First-principles data

Task: estimate the SevenNet-0+D3(BJ) (machine-learned potential) result for Ba2AlTaO6 (P4/mmm).
Answer: elastic constant C44 112.7 GPa, Poisson's ratio (Hill average) 0.232, longitudinal speed of sound in a polycrystal 6.257 km/s, transverse speed of sound in a polycrystal 3.697 km/s and elastic Debye temperature 519.1 K

Q: What does PBEsol give for Ag6InSn (P4/mmm)?
A: The bulk modulus is 101 GPa.

Q: What does PBE give for Al3GaO6 (R3) (+0.8% biaxial strain in the (0001) plane)?
A: The volume is 9 Å³ per atom.

Q: What does PBEsol give for GeS2-II (-1% biaxial strain in the (110) plane)?
A: The hole mass (harmonic mean over directions) is 0.569 m_e, the energy relative to the unstrained cell is 0.830 meV/atom and the mean in-plane stress, positive in tension is -0.430 GPa.

Task: estimate the r²SCAN result for O2Zr (Pca2_1).
Answer: density 5.978 g/cm³, mean distance to the nearest neighbour 2.071 Å, lattice constant a 5.288 Å, lattice constant b 5.076 Å, lattice constant c 5.100 Å and shortest distance from Zr to another atom 2.041 Å
In experiments on it, a = 5.26, b = 5.068, c = 5.077 Å (diffraction, on the paper's own axes). In experiments on O2Zr (monoclinic, P21/c), the density is 5.83 g/cm³.

Task: estimate the SevenNet-0 (machine-learned potential) result for In3AlP4 (P-43m) (-1.2% biaxial strain in the (001) plane).
Answer: volume 25 Å³ per atom

Task: estimate the PBE+D3 result for CaO2Pb (Pmma).
Answer: mean electron effective mass 0.26 electron masses

Task: estimate the r²SCAN result for CdSeTe2Zn2 (Cm) (+2.4% biaxial strain in the (010) plane, other dimensions held).
Answer: mean distance to the nearest neighbour 2.606 Å, shortest distance from Se to its first shell of neighbours 2.501 Å and longest distance from Se to its first shell of neighbours 2.713 Å

Task: estimate the SevenNet-0 (machine-learned potential) result for K4SnTe4 (P-43m).
Answer: longitudinal speed of sound in a polycrystal 1.989 km/s, transverse speed of sound in a polycrystal 0.985 km/s and elastic Debye temperature 93.32 K

Task: estimate the PBEsol result for CoCuIn2 (P-6m2) (at 9 GPa).
Answer: volume 15 Å³ per atom

Q: What does rev-vdW-DF2 give for LiO8 (C2/m) (-1% biaxial strain in the (001) plane)?
A: The density of states within about 0.2 eV of the Fermi level is 0.333 states/eV per atom, the energy relative to the unstrained cell is 0.619 meV/atom and the mean in-plane stress, positive in tension is -1.004 GPa.

Task: estimate the GW (G0W0@PBE) result for S3Zr (P2_1/m).
Answer: calculated smallest direct gap 2.103 eV
In the lab, it shows a smallest direct gap of 2.57 eV (ZrSe3 type, single crystal, E perpendicular to b, optical absorption).

Task: estimate the PBE result for CoCuAl2 (P4/mmm) (+0.75% uniaxial strain along [100]).
Answer: lattice constant c 5.946 Å, density 5.848 g/cm³, mean distance to the nearest neighbour 2.507 Å, shortest distance from Al to its first shell of neighbours 2.479 Å, longest distance from Al to its first shell of neighbours 3.165 Å and mean transverse strain -0.275 %

Task: estimate the PBEsol result for Ag4Cu5SbSn2 (Cm) (-1.5% biaxial strain in the (001) plane).
Answer: longest distance from Sb to its first shell of neighbours 2.915 Å and strain normal to the (001) plane 2.167 %

Q: What does PET-MAD-S 1.6 (machine-learned potential) give for TaNbC2 (R-3m) (+2.25% biaxial strain in the (0001) plane)?
A: The energy relative to the unstrained cell is 12.04 meV/atom and the mean in-plane stress, positive in tension is 8.021 GPa.

Task: estimate the rev-vdW-DF2 result for Ge2SSe3Sn2 (Pm) (at 2 GPa).
Answer: lattice constant a 4.350 Å, lattice constant b 3.948 Å, lattice constant c 10.96 Å, density 5.752 g/cm³, mean distance to the nearest neighbour 2.630 Å and shortest distance from Se to its first shell of neighbours 2.585 Å

Q: What does PBE give for Al3Rh2Ru (Cmmm)?
A: The formation energy is -1.0 eV per atom.

Task: estimate the SevenNet-0 (machine-learned potential) result for GeIrPd (P4/nmm).
Answer: elastic constant C11 177.5 GPa, elastic constant C12 148.8 GPa, elastic constant C13 144.2 GPa, elastic constant C33 289.1 GPa and elastic constant C44 -26.72 GPa

Task: estimate the PBEsol result for half-Heusler BiLuNi (-1% biaxial strain in the (001) plane) (remark: without LO-TO splitting).
Answer: highest zone-center phonon frequency 189 cm⁻¹

Q: What does r²SCAN+rVV10 give for NaMnO2 (P-1)?
A: The net magnetic moment is 0.0 μB per atom.

Q: What does GW (G0W0@PBE) give for GeSi3 (Pm)?
A: The calculated smallest direct gap is 1.084 eV.

Q: What does PBEsol give for a sheet of VSnSe4 (+1% uniaxial strain in its plane, at right angles to a shortest lattice vector)?
A: The lattice constant a is 3.471 Å, the lattice constant b is 6.631 Å, the mean distance to the nearest neighbour is 2.527 Å, the height between the outermost atoms is 3.104 Å, the shortest distance from Se to its first shell of neighbours is 2.478 Å and the longest distance from Se to its first shell of neighbours is 2.731 Å.

Q: What does PBE give for C2GaV (R3m)?
A: The calculated smallest direct gap is 1.365 eV.

Task: estimate the PBEsol result for As5Ga6P (P3m1).
Answer: volume 22 Å³ per atom